{"formula": "fluorite-type CoSi2", "sg": "Fm-3m, #225", "case": "+2% biaxial strain in the (111) plane, other dimensions held", "experiment": "unstrained CoSi2 (Fm-3m): resistivity = 15 μΩ cm (single crystal, 298 K, high residual resistivity from defects)", "xc": "DFT-PBEsol", "300 K lattice-scattering resistivity in the basal plane [μΩ cm]": 10.68, "phonon-limited electrical resistivity ρc at 300 K [μΩ cm]": 10.50, "electron-phonon coupling parameter": 0.413, "electron mean free path (EMFP) at 300 K [nm]": 9.473}
{"formula": "beta′-Cu4Ti", "xc": "DFT-r2SCAN", "300 K lattice-scattering resistivity in the basal plane [μΩ cm]": 25.64, "phonon-limited electrical resistivity ρc at 300 K [μΩ cm]": 13.21, "electron-phonon coupling parameter": 0.160, "electron mean free path (EMFP) at 300 K [nm]": 11.87}
{"formula": "tetragonal AgScMg2", "sg": "P4mm, #99", "case": "on the lattice of Mg2ScCu", "xc": "DFT-r2SCAN", "300 K lattice-scattering resistivity in the basal plane [μΩ cm]": 8.883, "phonon-limited electrical resistivity ρc at 300 K [μΩ cm]": 10.31, "electron-phonon coupling parameter": 0.243, "electron mean free path (EMFP) at 300 K [nm]": 13.05}
{"formula": "rhombohedral ScLaPS", "sg": "R3m, #160", "case": "on the lattice of LaYPS", "xc": "DFT-PBEsol", "300 K lattice-scattering resistivity in the basal plane [μΩ cm]": 22.63, "phonon-limited electrical resistivity ρc at 300 K [μΩ cm]": 21.35, "electron-phonon coupling parameter": 0.300, "electron mean free path (EMFP) at 300 K [nm]": 8.083}
{"formula": "hexagonal PdTiSi", "sg": "P-6m2, #187", "xc": "DFT-PBEsol", "300 K lattice-scattering resistivity in the basal plane [μΩ cm]": 46.18, "phonon-limited electrical resistivity ρc at 300 K [μΩ cm]": 15.27, "electron-phonon coupling parameter": 0.279, "electron mean free path (EMFP) at 300 K [nm]": 6.488}
{"formula": "tetragonal CuAgPt", "sg": "I4mm, #107", "xc": "DFT-r2SCAN", "300 K lattice-scattering resistivity in the basal plane [μΩ cm]": 3.141, "phonon-limited electrical resistivity ρc at 300 K [μΩ cm]": 4.116, "electron-phonon coupling parameter": 0.167, "electron mean free path (EMFP) at 300 K [nm]": 27.82}
{"formula": "cubic NbO", "sg": "Pm-3m, #221", "case": "+1% uniaxial strain along [111], other dimensions held", "experiment": "unstrained NbO (Pm-3m): resistivity = 21 μΩ cm (295 K)", "xc": "DFT-r2SCAN", "300 K lattice-scattering resistivity in the basal plane [μΩ cm]": 19.32, "phonon-limited electrical resistivity ρc at 300 K [μΩ cm]": 19.69, "electron-phonon coupling parameter": 0.532, "electron mean free path (EMFP) at 300 K [nm]": 7.854}
{"formula": "tetragonal Cu2CdMg3", "sg": "P4/mmm, #123", "xc": "DFT-r2SCAN", "300 K lattice-scattering resistivity in the basal plane [μΩ cm]": 4.704, "phonon-limited electrical resistivity ρc at 300 K [μΩ cm]": 5.001, "electron-phonon coupling parameter": 0.286, "electron mean free path (EMFP) at 300 K [nm]": 20.66}
{"formula": "tetragonal Pt3Rh", "sg": "P4/mmm, #123", "xc": "DFT-r2SCAN", "300 K lattice-scattering resistivity in the basal plane [μΩ cm]": 11.79, "phonon-limited electrical resistivity ρc at 300 K [μΩ cm]": 13.86, "electron-phonon coupling parameter": 0.626, "electron mean free path (EMFP) at 300 K [nm]": 3.929}
{"formula": "Nb4SnC2P", "sg": "P-6m2", "case": "on the lattice of Nb4GaC2P", "xc": "DFT-PBEsol", "300 K lattice-scattering resistivity in the basal plane [μΩ cm]": 14.34, "phonon-limited electrical resistivity ρc at 300 K [μΩ cm]": 42.28, "electron-phonon coupling parameter": 0.401, "electron mean free path (EMFP) at 300 K [nm]": 7.252}
{"formula": "tetragonal Al7ZnSr2", "sg": "P-4m2, #115", "xc": "DFT-r2SCAN", "300 K lattice-scattering resistivity in the basal plane [μΩ cm]": 13.45, "electron-phonon coupling parameter": 0.279, "electron mean free path (EMFP) at 300 K [nm]": 13.64}
{"formula": "tetragonal Ru2Ir", "sg": "I4/mmm, #139", "case": "on the lattice of IrPt2", "xc": "DFT-PBEsol", "300 K lattice-scattering resistivity in the basal plane [μΩ cm]": 13.85, "phonon-limited electrical resistivity ρc at 300 K [μΩ cm]": 16.11, "electron-phonon coupling parameter": 0.839, "electron mean free path (EMFP) at 300 K [nm]": 3.702}
{"formula": "hexagonal CoSe", "sg": "P63/mmc, #194", "xc": "DFT-r2SCAN", "300 K lattice-scattering resistivity in the basal plane [μΩ cm]": 41.49, "phonon-limited electrical resistivity ρc at 300 K [μΩ cm]": 20.79, "electron-phonon coupling parameter": 0.536, "electron mean free path (EMFP) at 300 K [nm]": 3.803}
{"formula": "tetragonal RhTa2Si2", "sg": "P4/mbm, #127", "xc": "DFT-r2SCAN", "300 K lattice-scattering resistivity in the basal plane [μΩ cm]": 93.77, "phonon-limited electrical resistivity ρc at 300 K [μΩ cm]": 83.78, "electron-phonon coupling parameter": 0.665, "electron mean free path (EMFP) at 300 K [nm]": 2.494}
{"formula": "tetragonal Pt3Cu", "sg": "P4/mmm, #123", "xc": "DFT-r2SCAN", "300 K lattice-scattering resistivity in the basal plane [μΩ cm]": 11.82, "phonon-limited electrical resistivity ρc at 300 K [μΩ cm]": 14.35, "electron-phonon coupling parameter": 0.514, "electron mean free path (EMFP) at 300 K [nm]": 5.698}
{"formula": "Zr3C2", "sg": "R-3m", "case": "on the lattice of Ta3C2", "xc": "DFT-PBEsol", "300 K lattice-scattering resistivity in the basal plane [μΩ cm]": 18.29, "phonon-limited electrical resistivity ρc at 300 K [μΩ cm]": 16.51, "electron-phonon coupling parameter": 0.248, "electron mean free path (EMFP) at 300 K [nm]": 10.39}